In2SeS (space group #156) | HSE06@PBE | computed band gap: 1.16 eV
(1 0 0)-oriented TiAl3-type Pd3In surface, 4.1 Å film | DFT (PBEsol) | computed band gap: 0.00 eV
HfTaNbC3 (hafnium tantalum niobium carbide) (space group #156), (11-20) facet, 9.5 Å film | DFT (PBE) | computed band gap: 0.00 eV
Cu3Al (space group Pmmn), (100) surface, 4.2 Å film | DFT (PBE) | computed band gap: 0.00 eV
Ba2AlAs (barium aluminum arsenide) (space group #38) | DFT (PBEsol) | computed band gap: 0.00 eV
magnesium monoxide (MgO) | HSE06@PBE | computed band gap: 6.52 eV [measured: band gap 7.7 eV (rock salt)]
4H-SiC (space group P63mc), (10-10) surface, 10.7 Å film, hydrogen-capped | HSE06@PBE | computed band gap: 3.58 eV [measured: bulk SiC (4H, P63mc): band gap 3.26 eV (below 5 K)]
BiInSe2Te (space group #160), 2D sheet, 3 layers | PBE+D3(BJ) | computed band gap: 0.51 eV
WMoSe4 (tungsten molybdenum selenide) (space group #59) | HSE06@PBE | computed band gap: 1.24 eV [measured: Mo0.5W0.5Se2 (monolayer, P63/mmc): optical gap 1.57 eV (monolayer, 300 K, photoluminescence)]
ε-gallium monoselenide, 2D sheet, 2 layers | HSE06@PBE | computed band gap: 2.23 eV [measured: GaSe (single tetralayer (Se-Ga-Ga-Se), P-6m2): optical gap 3.3 eV (monolayer, cathodoluminescence)]
zinc silicon nitride (ZnSiN2) (space group #156), (11-20) facet, 9.1 Å film | HSEsol | computed band gap: 2.30 eV
(1 0 0)-oriented HfSi4C5 surface (space group #82), 10.6 Å film | r2SCAN meta-GGA (remark: doubtful: the gap is so narrow that the bands may be crossed or inverted) | computed band gap: 0.13 eV
scandium orthoniobate (ScNbO4) (space group #7) | DFT-LDA | computed band gap: 2.60 eV [measured: ScNbO4 (monoclinic wolframite-type, P2/c): band gap 4.8 eV (powder, UV-vis diffuse reflectance)]
Pb2SeTe (space group #166) | HSE06 hybrid DFT | computed band gap: 0.87 eV [measured: PbSe0.5Te0.5 (alloy, Fm-3m): band gap 0.3 eV (300 K, optical gap)]
silver(I) nitrite (AgNO2) (space group #44), 2D sheet, 3 layers | DFT-LDA | computed band gap: 0.21 eV
C54 TiSi2 (space group Fddd), (001) surface, 6.4 Å film | PBE+rVV10L | computed band gap: 0.00 eV [measured: bulk TiSi2 (face-centred orthorhombic, Fddd): band gap 0 eV (a metal, no gap)]